When ZnTe (F-43m) (-3% equibiaxial strain in (110)) is calculated with GW (G₀W₀@PBE), the calculated smallest direct gap is 1.977 eV. In experiments on unstrained ZnTe (zinc blende, F-43m), the band gap is 2.25 eV. When orthorhombic tridymite (SiO₂) (C222₁) (+2% equibiaxial strain in (001)) is calculated with HSE06@PBE, the calculated smallest direct gap is 7.332 eV. In experiments on unstrained SiO2 (P42/mnm), the optical gap is 8.75 eV (single crystal, 290 K, optical absorption threshold). When zinc blende CdSe ([110] axis strained uniaxially by -1%) is calculated with r²SCAN, the calculated smallest direct gap is 1.108 eV. In the lab, unstrained CdSe (zincblende, F-43m) shows a band gap of 1.67 eV. We ran PBE+D3 on NaLaS2 (I41/amd) and found that its calculated smallest direct gap is 2.300 eV. We ran PBE+D3 on ordered Ga₀.₇₅Al₀.₂₅P₀.₇₅As₀.₂₅ (Cm) (+3% equibiaxial strain in (001)) and found that its calculated smallest direct gap is 0.969 eV. We ran PBE on wurtzite LiF and found that its calculated smallest direct gap is 7.767 eV. When LiF (Fm-3m) is measured, the band gap is 14.0 eV (approximate value). When pyrite-type ZnSe₂ is calculated with HSE06, the calculated smallest direct gap is 1.885 eV. We ran PBEsol on Ga6AlAs7 (R3m) (-3% uniaxial strain along [1-100]) and found that its calculated smallest direct gap is 0.466 eV. We ran HSE06@PBE on PtO₂ (P6₃mc) ([1-100] axis strained uniaxially by -1%) and found that its calculated smallest direct gap is 3.455 eV. When Zn₆HgTe₇ (R3m) is calculated with LDA, the calculated smallest direct gap is 0.548 eV. When a 2D sheet of WS₂ is calculated with LAK, the calculated smallest direct gap is 1.927 eV. We ran PBE0@PBE on In₃AlGa₂N₆ (P31m) (uniaxial ε_[0001] = +3%, ε⊥ = 0) and found that its calculated smallest direct gap is 1.986 eV. When Sr3SiSe (P3m1) is calculated with HSEsol, the calculated smallest direct gap is 1.136 eV. When rock salt RbBr (Fm-3m) (+3% (110) biaxial strain, out-of-plane dimension fixed) is calculated with r²SCAN, the calculated smallest direct gap is 4.502 eV. Measurements on unstrained RbBr (rock salt, Fm-3m) find a band gap of 7.2 eV (mostly low-temperature values). We ran PBEsol on ordered Ba₀.₅Ca₀.₅TiO₃ (Fm-3m) (+1% equibiaxial strain in (110)) and found that its calculated smallest direct gap is 1.771 eV. We ran r2SCAN+D3(BJ) on ordered Mg₂Si₀.₅Ge₀.₅ (P4/mmm) ([100] axis strained uniaxially by -1.5%) and found that its calculated smallest direct gap is 0.320 eV. When SrZrO₃ (P4/mbm) is calculated with PBEsol, the calculated smallest direct gap is 3.382 eV. We ran HSEsol on SnPtS₄ (C2/m) (lattice fixed to that of SnPtSe₄) and found that its calculated smallest direct gap is 1.615 eV. We ran rev-vdW-DF2 on ordered In₁.₅Al₀.₅BN₃ (Cm) (remark: doubtful: the gap is so narrow that the bands may be crossed or inverted) and found that its calculated smallest direct gap is 0.030 eV. When Zr3Si3N8 (R3) is calculated with HSE06@PBE, the calculated smallest direct gap is 3.789 eV. When Sr₂CaF₆ (Immm) (+3.6% (001) biaxial strain, out-of-plane dimension fixed) is calculated with PBE+D3, the calculated smallest direct gap is 6.681 eV. We ran LAK on ordered Sn₀.₂₅Si₀.₇₅C (P3m1) (+3% equibiaxial strain in (0001)) and found that its calculated smallest direct gap is 3.296 eV. We ran r²SCAN on CsAu (Pm-3m) and found that its calculated smallest direct gap is 1.530 eV. When defect chalcopyrite CdAl2S4 (I-4) (+2.4% biaxial strain in the (110) plane) is calculated with PBEsol, the calculated smallest direct gap is 2.666 eV. In the lab, unstrained CdAl2S4 (tetragonal, I-4) shows a band gap of 4.2 eV (approximate).